MS2 run on chromium sulfide bromide, nanosheet, +2.4% in-plane uniaxial strain perpendicular to the shortest lattice vector, other dimensions fixed finished: max. atomic spin moment ms = 2.763 μ_B
rev-vdW-DF2 run on WNbSe₃Te (space group P3m1), biaxially strained by -1% in the (0001) plane finished: mean atomic volume = 22 Å3/atom
DFT (PBEsol) run on niobium arsenide (space group I4₁md) finished: mean atomic volume = 17 Å3/atom; vs measured: volume = 17.39 Å³/atom (diffraction)
PET-MAD-S 1.6 (machine-learned potential) run on TiWO₄ (space group Cmmm), +3% strain along [010], no Poisson relaxation finished: strain energy per atom = 13.33 meV per atom, σ (uniaxial, tension positive) = 12.58 GPa
PBE+U run on Mn₃Ti₅Li₄O₁₆ (space group Cm) finished: mean atomic volume = 11 Å3/atom
DFT (PBEsol) run on NiZrHfSi₂ (space group I4̄m2) finished: mean atomic volume = 16 Å3/atom
rVV10 run on SnGe4SeTe4 (space group R3m) finished: unit cell dimension a = 4.277 angstrom, lattice constant c = 55.54 angstrom, crystal density = 5.654 g cm⁻³, nearest-neighbor distance averaged over all atoms = 2.878 angstrom, shortest Se–neighbor distance in the first coordination shell = 2.870 angstrom, longest Se bond length in the first coordination shell = 3.209 angstrom
LAK run on Si₄Ge₃C (space group P4̄3m) (remark: doubtful) finished: D(E) averaged from about 0.2 eV below to about 0.2 eV above EF = 0.013 states/eV per atom
DFT (PBE) run on Zn₆STe₅ (space group Cm) finished: E_f = -0.5 eV per atom
r2SCAN+rVV10 run on AlBN2 (space group Pmm2), at 4.5 GPa finished: longest N bond length in the first coordination shell = 1.551 angstrom, volumetric strain = -8.778 %
DFT (PBEsol) run on GeSiO₄ (space group P6₃) finished: CBM effective mass = 1.24 m0
PET-OMat-S (machine-learned potential) run on Al₂CaSrO₆ (space group P4/mmm), under 3 GPa pressure finished: mean atomic volume = 11 Å3/atom
MACE-MPA-0 (machine-learned potential) run on cubic perovskite strontium titanate, +2.4% [110] uniaxial strain finished: strain energy per atom = 5.726 meV per atom, σ (uniaxial, tension positive) = 6.172 GPa
DFT (PBE) run on B20 manganese monosilicide (space group P2₁3) finished: crystal density = 5.983 g cm⁻³, nearest-neighbor distance averaged over all atoms = 2.279 angstrom, unit cell dimension a = 4.517 angstrom, Mn-site bond length averaged over the 7 nearest neighbours = 2.425 angstrom; vs measured: density = 5.9 g/cm³ (288 K), a = 4.561 Å (B20, 298 K)
PET-OMat-S (machine-learned potential) run on WNiSrBaO₆ (space group F4̄3m), +0.8% [001] uniaxial strain finished: mean atomic volume = 13 Å3/atom
PET-OMat-S (machine-learned potential) run on BaFCl (space group P4/nmm), biaxially strained by -1.5% in the (100) plane finished: mean atomic volume = 24 Å3/atom; vs measured: unstrained BaFCl (P4/nmm): volume = 23.56 Å³/atom (diffraction)
DFT (PBEsol) run on Sc₃InO₆ (space group R3), biaxially strained by -1% in the (0001) plane finished: strain energy per atom = 2.609 meV per atom, average in-plane stress (tensile positive) = -3.563 GPa
r2SCAN meta-GGA run on inverse trirutile WCr₂O₆, FM spin arrangement finished: net magnetic moment μ = 0.7 Bohr magnetons per atom
DFT (PBEsol) run on SnSi₂O₆ (space group C2) finished: mean atomic volume = 14 Å3/atom
DFT (PBEsol) run on Ba2HfZrO6 (space group P4/mmm), at 3 GPa (remark: without LO-TO splitting) finished: highest Γ-point phonon frequency = 756 1/cm
HSE06 hybrid DFT run on Ga₃In₂As₅ (space group C2) finished: calculated direct gap Eg,dir = 0.585 eV; vs measured: Ga0.6In0.4As (alloy, F-43m): band gap = 0.9 eV (polycrystal, direct, n-type, extrapolated to 0 K, optical absorption)
SevenNet-0 (machine-learned potential) run on zinc-blende indium phosphide finished: Vickers hardness (empirical model) = 4.688 GPa, speed of sound (longitudinal, polycrystalline) = 4.668 km s⁻¹, polycrystalline shear wave velocity = 2.603 km s⁻¹, Debye temperature derived from elastic moduli = 289.7 K; vs measured: Knoop hardness = 535 kgf/mm² (zincblende, 300 K), longitudinal speed of sound = 5.16 km/s, transverse speed of sound = 3.103 km/s (zincblende, 300 K, one of two shear modes), Debye temperature = 422 K (300 K, calorimetric)
GFN1-xTB (tight binding) run on AlGa₅N₆ (space group Cm) finished: minimum optical phonon frequency ω_min at the Γ point (imaginary modes negative) = 96.41 1/cm
DFT-LDA run on AlGa₃Sb₄ (space group Pc) finished: calculated VBM–CBM gap = 0.2 eV